Computed values

PET-OMAD-S (machine-learned potential) run on monoclinic PbSnSSe in #5 finished: largest normal-mode wavenumber at the simulation cell's Brillouin-zone center = 194.2 cm^-1, ΔE relative to the P2/m configuration = -5.187 meV per atom
PET-OMat-S (machine-learned potential) run on Sc5AlN6 in C2/m finished: B_0 = 198 GPa
PBE run on monoclinic K2MgSnF6 in #12 finished: θ_D from elastic constants = 298.1 K
PET-OMat-S (machine-learned potential) run on 4H-BaMnO3 in #194, -1.5% biaxial strain in the (11-20) plane (remark: not the ground state) finished: volume = 13.1 Å^3/atom; vs lab value: unstrained BaMnO3 (R-3m): volume 12.93 Å³/atom (diffraction)
HSE06 run on trigonal In2GaAsSb2 in #156, at 6 GPa finished: computed electronic band gap = 0.33 eV
LDA run on wurtzite ZnTe in #186 finished: modulus of rigidity (Hill average) = 26.38 GPa, VRH Young's modulus = 68.40 GPa, C11 = 93.93 GPa, C12 = 41.54 GPa, C13 = 30.27 GPa, C33 = 112.3 GPa; vs lab value: ZnTe (F-43m): shear modulus 23.5 GPa, Young's modulus 60 GPa (polycrystal, 298 K)
SevenNet-l3i5 (machine-learned potential) run on MgIn2GeO6 in R3 finished: formation energy per atom = -1.82 eV/atom
PBEsol run on monoclinic ordered In0.375Al0.625Sb in #8 finished: volume = 31.1 Å^3/atom
PBE+U run on hexagonal Eu5Ga2Al3Sn in #187 finished: max. atomic spin moment m_s = 6.770 μ_B
MACE-MPA-0+D3(BJ) (machine-learned potential) run on rhombohedral Ce2SnPbO6 in #146 finished: formation energy per atom = -2.61 eV/atom
GFN1-xTB (tight binding) run on rhombohedral ordered In0.4Ga0.4Al0.2P in #160 finished: modulus of rigidity (Hill average) = 32.41 GPa, VRH Young's modulus = 84.28 GPa, C11 = 116.5 GPa, C12 = 48.47 GPa, C13 = 42.32 GPa, C33 = 134.2 GPa
PBE run on orthorhombic ordered TiGa0.5Al0.5 in #65 finished: formation energy per atom = -0.44 eV/atom
LDA run on cubic LiSrTiH6 in #216 (remark: doubtful: it includes the strain energy of another functional's geometry) finished: formation energy per atom = -0.35 eV/atom
B3LYP run on trigonal PbZn3S4 in #156 finished: computed minimum direct band gap = 2.384 eV
PBE+D3(BJ) run on monoclinic ordered Sn0.5Si0.5O2 in #3, +1.5% uniaxial strain along [100] finished: electron effective mass = 0.47 m_e
PBEsol run on orthorhombic CaZnAsI in #25 finished: electron effective mass = 0.22 m_e
PBE run on orthorhombic IrSbTe in #29 (remark: doubtful) finished: directionally averaged hole effective mass (harmonic mean) = 0.301 m_e
rev-vdW-DF2 run on tetragonal PtCuAl4 in #123 finished: volume = 16.9 Å^3/atom
HSE06@PBE run on orthorhombic SiSe2 in #72 finished: computed electronic band gap = 2.60 eV; vs lab value: SiSe2 (phase not stated): band gap 2.4 eV
PBEsol run on tetragonal YNbO4 in #115 finished: lattice parameter a = 3.555 Å, lattice parameter c = 5.346 Å, density = 6.041 g/cc, mean nearest-neighbour distance = 2.088 Å, smallest first-neighbour distance of oxygen = 2.013 Å, maximum distance from O to its first-shell neighbors = 2.562 Å; vs lab value: YNbO4 (β-fergusonite, C2/c): density 5.57 g/cm³ (calculated from cell)
PBE+D3(BJ) run on demicheleite-(Cl) (BiSCl), +1% biaxial strain in the (001) plane, other dimensions held finished: electron effective mass = 0.81 m_e
LDA run on tetragonal Fe2CoNi in #123, -0.75% biaxial strain in the (001) plane finished: net magnetization = 1.95 Bohr magnetons per atom
PBEsol run on HfTi3N4 in Pm-3m, on the lattice of HfCr3N4 finished: computed electronic band gap = 0.00 eV
PBE run on FeCoNi in P2/m finished: smallest first-neighbour distance of iron = 2.479 Å, maximum distance from Fe to its first-shell neighbors = 2.576 Å
PBE+U run on YLu3V4O16 in C222 finished: formation energy per atom = -3.21 eV/atom
r2SCAN0 run on rhombohedral Cu3TaTe3Se in #160 finished: computed electronic band gap = 2.51 eV
r2SCAN run on tetragonal RuRh2CoAl4 in #99, -2.25% biaxial strain in the (001) plane finished: D(E) averaged from about 0.2 eV below to about 0.2 eV above E_F = 0.254 states/eV per atom, ΔE vs. the undeformed cell = 17.16 meV per atom, mean in-plane stress σ_∥ (positive = tensile) = -9.858 GPa
PBEsol run on ilmenite NaSbO3, -1% biaxial strain in the (0001) plane finished: low-frequency dielectric constant = 7.6
r2SCAN run on tetragonal Cs2NaLaCl6 in #123, at 8 GPa finished: lattice parameter a = 7.178 Å, lattice parameter c = 5.249 Å, density = 3.933 g/cc, mean nearest-neighbour distance = 2.732 Å; vs lab value: Cs2NaLaCl6 (elpasolite, Fm-3m): density 3.26 g/cm³ (single crystal, Ce-doped)
r2SCAN run on monoclinic ordered Zn0.5Cd0.5Se0.25Te0.75 in #5 finished: lowest zone-center optical phonon frequency (negative if imaginary) = 44.60 cm^-1
PET-OMAD-S+D3(BJ) (machine-learned potential) run on rhombohedral Li2AsBiO6 in #146 finished: C44 = 18.35 GPa, Voigt-Reuss-Hill Poisson ratio ν_VRH = 0.297, longitudinal wave velocity of the polycrystalline aggregate = 4.662 km/s, aggregate shear-wave velocity V_S = 2.505 km/s, θ_D from elastic constants = 378.6 K
PBEsol run on rhombohedral Ge2C3 in #160, on the lattice of Si2C3 finished: mean nearest-neighbour distance = 1.738 Å, avg. 1NN shell distance (Ge site) = 1.839 Å